Crystal & Symmetry & Theory & Volume [Å³/atom] & expt. \\
\hline
PaOSI & No. 160 & r²SCAN+rVV10 & 23.4 & - \\
SnRhNb6 & No. 200 & r²SCAN & 17.8 & - \\
RbTl3Se2O8 & No. 164 & r²SCAN & 19.2 & - \\
HgRb2SeBr6 & No. 139 & r²SCAN+rVV10 & 35.0 & - \\
Zn7Ni5Sc & No. 44 & r²SCAN & 13.1 & - \\
Zn3Cu8Si & No. 1 & r²SCAN & 12.0 & - \\
GdRb3F6 & No. 5 & r²SCAN & 21.4 & - \\
FrZnF3 & Pm-3m & r²SCAN & 15.6 & - \\
YTl3As2O6 & No. 164 & r²SCAN & 18.4 & - \\
CdAg3Na3Br8 & No. 166 & r²SCAN+rVV10 & 26.0 & - \\
CoTh2Si2 & No. 12 & r²SCAN & 21.2 & - \\
helvine (Mn4Be3Si3O12S) & - & r²SCAN+U & 12.4 & volume 12.14 Å³/atom (diffraction) \\
CaAc2TlN & P4/mmm & r²SCAN+rVV10 & 28.2 & - \\
BaIrO3 & Cmcm & r²SCAN & 13.5 & BaIrO3 (Pm-3m): volume 13.79 Å³/atom (diffraction) \\
Sn3Eu2O8 & No. 12 & r²SCAN & 14.8 & - \\
GaV4C2P & No. 187 & r²SCAN & 11.4 & - \\